Calculated properties

crystal	space group	case	theory	remark	result	experiment
AgBC4N4 (silver tetracyanoborate)	P-43m, cubic	+1.6% biaxial strain in the (001) plane, other dimensions held	r2SCAN meta-GGA	-	median photon energy hν for optical transitions 8.179 eV; elastic strain energy 1.447 meV atom⁻¹; mean biaxial stress (tension positive) 1.110 GPa	-
Pt2PdSe6	P-31c	-	OFR2	doubtful: it includes the strain energy of another functional's geometry	configurational energy relative to the ordered P-31m structure containing 67% unlike pairs 2.813 meV atom⁻¹	-
Zr3GaC	Cmcm	-	MACE-MPA-0 (machine-learned potential)	-	bulk modulus B_0 130 GPa	-
ordered Sc0.75Al0.25N	P2_1/m, monoclinic	-	SevenNet-0 (machine-learned potential)	-	E − E(P2/m ordering) -21.30 meV atom⁻¹	-
Se6Si5	C2/m, monoclinic	-	BLYP	-	average DOS within approximately ±0.4 eV of the Fermi level 0.344 states/eV per atom	-
EuGe3Ni	I4mm, tetragonal	-	r2SCAN meta-GGA	-	magnetic moment per atom 1.35 Bohr magnetons per atom	saturation moment per atom = 1.4 μB (BaNiSn3-type tetragonal, single crystal, in a saturating field, 1.8 K, single-crystal magnetisation)
Cr2SnC	R3m	-	DFT-LDA	-	magnetic moment per atom 0.44 Bohr magnetons per atom	-
InOSc3	Pm-3m, cubic	-	MS1	-	average volume per atom 17.8 Å^3/atom	-
Au2BaMg2	I4/mmm, tetragonal	-	PET-OMAD-S (machine-learned potential)	-	elastic stiffness c44 21.33 GPa; Voigt-Reuss-Hill Poisson ratio ν_VRH 0.338; longitudinal sound speed in the polycrystalline material 3.034 km/s; polycrystalline shear wave velocity 1.502 km/s; Debye temperature (elastic) 172.9 K	-
kesterite-type Cu2HgSe4Sn	-	-	DFT (PBEsol)	-	mass per unit volume 6.521 g/cm³; avg. NN distance r_NN 2.449 angstrom; unit cell dimension a 5.775 angstrom; c-axis length 11.64 angstrom; mean distance d_avg of the 4 nearest atoms from the Se site 2.513 angstrom	Cu2HgSe4Sn (tetragonal, I-42m): density = 6.45 g/cm³
Ca3CoO	Pm-3m	spins parallel	PBEsol+SOC	-	magnetic moment per atom 0.15 Bohr magnetons per atom	-
Ag2CaSn2Y	P-3m1, trigonal	-	PET-MAD-S 1.6 (machine-learned potential)	without LO-TO splitting	ω_max(Γ) 203 1/cm	-
Pb5SrTe6	C2/m, monoclinic	+3% biaxial strain in the (001) plane	HSE06 hybrid DFT	-	electron effective mass 0.20 m0	-
dimorphite (tetraarsenic trisulfide)	-	at 0.5 GPa	CHGNet 0.3.0+D3(BJ) (machine-learned potential)	doubtful: it relaxed to a cell whose proportions differ from the given one's by over 8%	average volume per atom 20.8 Å^3/atom	As4S3 (Pnma) at ambient pressure: volume = 26.28 Å³/atom (diffraction)
Co8CrTiW2	P3m1, trigonal	-	r2SCAN meta-GGA	-	mass per unit volume 10.63 g/cm³; avg. NN distance r_NN 2.446 angstrom; unit cell dimension a 4.713 angstrom; c-axis length 7.623 angstrom; mean distance d_avg of the 16 nearest atoms from the Cr site 2.778 angstrom	-
Co2Fe9Mo3	Amm2, orthorhombic	at 5 GPa	DFT (PBEsol)	-	average DOS within approximately ±0.4 eV of the Fermi level 1.083 states/eV per atom; spin polarisation in the vicinity of the Fermi level -16.81 %; largest on-site spin moment 2.419 Bohr magnetons	-
CoMnSi	I4mm, tetragonal	on the lattice of MnCoGe	WC	-	magnetic moment per atom 0.97 Bohr magnetons per atom	-
SiV	P2_13, cubic	-	DFT (PBEsol)	-	average DOS within approximately ±0.2 eV of the Fermi level 0.494 states/eV per atom; VRH shear modulus G 91.41 GPa; aggregate Young's modulus Y (VRH) 236.7 GPa; elastic stiffness c11 330.2 GPa; elastic stiffness c12 123.0 GPa; elastic stiffness c44 84.08 GPa	-
C3Si2	C2/m, monoclinic	-1% uniaxial strain along [100]	TASK	-	electron effective mass 0.54 m0	-
Br10CsP2Rb3	Pmm2, orthorhombic	at 1.5 GPa	DFT (PBEsol)	-	hole effective mass (harmonic mean over directions) 1.373 m0	-
Ag2Ca3Ga	P4/mmm, tetragonal	+1% biaxial strain in the (100) plane	r2SCAN meta-GGA	-	average volume per atom 25.1 Å^3/atom	-
AgBaO4Sb	P-42c, tetragonal	-	DFT (PBEsol)	-	electron effective mass 0.48 m0	-
Al4AsGaP4	R3m, rhombohedral	-	DFT (PBEsol)	-	ΔH_f -0.51 eV atom⁻¹	-
Ag2SbSe4Sn	P2/m, monoclinic	-	DFT (PBEsol)	-	average volume per atom 22.5 Å^3/atom	-